{"formula": "HgPb3STe3", "sg": "#25", "xc": "DFT (LDA)", "remark": "doubtful: the gap is so narrow that the bands may be inverted", "directional harmonic mean hole mass ⟨1/m_h*⟩⁻¹ [m₀]": 0.073}
{"formula": "SiCO4", "sg": "#20", "case": "under uniaxial strain of -3.6% in the [001] direction, other dimensions fixed", "xc": "PBE+D3", "directional harmonic mean hole mass ⟨1/m_h*⟩⁻¹ [m₀]": 1.880}
{"formula": "Cd2HgS3", "sg": "#44", "xc": "DFT (PBE)", "θ_D^el [K]": 197.1}
{"formula": "ordered Ge0.5Si0.5O2", "sg": "#150", "case": "(0001) biaxial strain, ε = +1%", "xc": "rigid-ion Morse (force field)", "volume per atom [Å^3/atom]": 18}
{"formula": "ordered WSe1.5Te0.5", "case": "2D sheet, in-plane strain: -1%, biaxial", "xc": "hybrid DFT (HSE06)", "calculated minimum vertical band gap [eV]": 1.976}
{"formula": "Cs2NaCl3", "sg": "P-3m1", "xc": "HSE06@PBE", "calculated minimum vertical band gap [eV]": 6.051}
{"formula": "KScRu2O6", "sg": "#123", "xc": "DFT (PBEsol)", "volume per atom [Å^3/atom]": 11}
{"formula": "InSbSTe2", "case": "sheet, on the lattice of BiSbSTe2", "xc": "DFT (PBE)", "lowest zone-center optical phonon frequency (negative if imaginary) [cm^-1]": -35.06}
{"formula": "Ti3VSi2Ge2", "sg": "Pmmm", "case": "at 12 GPa", "xc": "revPBE", "calculated band gap [eV]": 0.0}
{"formula": "demicheleite-(Br) (bismuth sulfide bromide)", "sg": "#62", "case": "+1.2% strain applied along the [010] axis", "xc": "PBE+D3(BJ)", "volume per atom [Å^3/atom]": 27, "experiment": "unstrained BiSBr (Pnma): volume 26.00 Å³/atom (diffraction)"}
{"formula": "ZrTaNbN3", "sg": "#15", "xc": "DFT (PBE)", "density of states N(E) averaged over approximately E_F ± 0.4 eV [states/eV per atom]": 0.346}
{"formula": "NiCu2Ti", "sg": "#216", "xc": "DFT (PBEsol)", "E_f [eV atom⁻¹]": -0.2}
{"formula": "ZrGe3Si2N8", "sg": "#5", "case": "(001) biaxial strain, ε = +1.5%", "xc": "DFT (PBEsol)", "volume per atom [Å^3/atom]": 11}
{"formula": "Pd", "sg": "Fm-3m", "xc": "DFT (PBEsol)", "volume per atom [Å^3/atom]": 15, "experiment": "volume 14.75 Å³/atom (diffraction)"}
{"formula": "rhombohedral antimony", "sg": "#166", "case": "under 8 GPa pressure", "xc": "DFT (PBEsol)", "remark": "doubtful", "density of states N(E) averaged over approximately E_F ± 0.2 eV [states/eV per atom]": 0.193}
{"formula": "YbTiWO6", "sg": "P4mm", "xc": "DFT (PBEsol)", "mass density [g/cm3]": 7.412, "lattice parameter a [Å]": 3.804, "lattice constant c [Å]": 7.754, "average Ti-site bond length (5 nearest neighbors) [Å]": 1.922}
{"formula": "CaMn2Sb2", "sg": "P-3m1", "case": "-1.6% biaxial strain in the (0001) plane", "xc": "DFT (r2SCAN)", "calculated band gap [eV]": 0.3}
{"formula": "HgCd2S2Se", "sg": "P3m1", "case": "-2.4% biaxial strain in the (0001) plane, other dimensions held", "xc": "LAK", "strain-induced change in total energy [meV/atom]": 12.76, "half-trace of the in-plane stress tensor (compression negative) [GPa]": -3.127}
{"formula": "LiInC12", "sg": "P6/mmm", "xc": "PET-MAD-S 1.6 (machine-learned potential)", "c11 [GPa]": 624.8, "c12 [GPa]": 134.2, "c13 [GPa]": 2.33, "c33 [GPa]": 41.15, "c44 [GPa]": -4.99}
{"formula": "strontium bromide", "sg": "#225", "case": "keeping the SrCl2 lattice", "xc": "HSE06@PBE", "calculated band gap [eV]": 5.4}
{"formula": "NiVF5", "sg": "#15", "xc": "PBE+U", "calculated E_g sampled on the k-grid (possibly larger than the full-zone gap, set to 0 when less than 0.1 eV) [eV]": 2.36}
{"formula": "Sb2SeTe2", "sg": "#160", "xc": "DFT (LDA)", "c33 [GPa]": 68.35, "c44 [GPa]": 45.98, "ν_VRH": 0.255}
{"formula": "CaMgGe", "sg": "#216", "xc": "SevenNet-0 (machine-learned potential)", "incompressibility [GPa]": 41}
{"formula": "Nb4C3N", "sg": "#221", "xc": "r2SCAN+rVV10", "remark": "doubtful", "density of states N(E) averaged over approximately E_F ± 0.2 eV [states/eV per atom]": 0.355}
{"formula": "ordered Hf0.5Zr0.5O2", "sg": "#59", "case": "[100]–[001] shear strain: +4.5%", "xc": "DFT (PBEsol)", "strain-induced change in total energy [meV/atom]": 1.994, "shear stress [GPa]": 1.270}
{"formula": "SbFeO3", "sg": "#161", "case": "(0001) biaxial strain, ε = +1%", "xc": "revTPSS", "magnetization M [μB per atom]": 0.0}
{"formula": "NiGeSTe", "sg": "R3m", "xc": "PET-OMat-S (machine-learned potential)", "shear modulus (VRH average) [GPa]": 28.99, "Hill-averaged Young's modulus [GPa]": 76.14, "c11 [GPa]": 109.8, "c12 [GPa]": 44.24, "c13 [GPa]": 54.80, "c33 [GPa]": 86.10}
{"formula": "ordered Ba0.5Ca0.5HfO3", "sg": "#123", "xc": "DFT (r2SCAN)", "m_e* [m₀]": 0.50}
{"formula": "NbW2S6", "case": "2D sheet, in-plane strain: -2%, biaxial", "xc": "DFT (PBEsol)", "vacuum work function [eV]": 5.8}
{"formula": "Zn6WO8", "sg": "Fm-3m", "xc": "PBE+U", "remark": "doubtful", "shear modulus (VRH average) [GPa]": 42.15, "Hill-averaged Young's modulus [GPa]": 112.7, "c11 [GPa]": 147.5, "c12 [GPa]": 98.77, "c44 [GPa]": 60.86, "ν_VRH": 0.337}
{"formula": "ordered Mg0.25Zn0.75O", "sg": "#156", "case": "under uniaxial strain of -3% in the [0001] direction, other dimensions fixed", "xc": "rigid-ion Morse (force field)", "strain-induced change in total energy [meV/atom]": 5.150, "uniaxial stress (+ tensile, − compressive) [GPa]": -4.572}
{"formula": "ScGe2SbTe5", "sg": "#156", "case": "+1.6% strain applied along the [1-100] axis", "xc": "rev-vdW-DF2", "volume per atom [Å^3/atom]": 29}